Calculated properties

r²SCAN run on eta-Mn3N2 (I4/mmm) finished: formation energy = -0.58 eV/atom [observed: formation enthalpy -194 kJ/mol (give or take 0.016, for the composition Mn₃N₁.₉₅, by oxide melt solution calorimetry)]
r²SCAN+rVV10 run on CsPr(TeO3)2 (P-3m1) (remark: 4f levels left out) finished: calculated band gap = 3.92 eV
TASK run on Li2BeGeSe4 (I-4) finished: calculated band gap = 2.81 eV
r²SCAN run on (001) ordered MgSn0.5Ge0.5N2 surface (I-42m) (remark: may be polar) finished: surface energy = 2.03 J/m2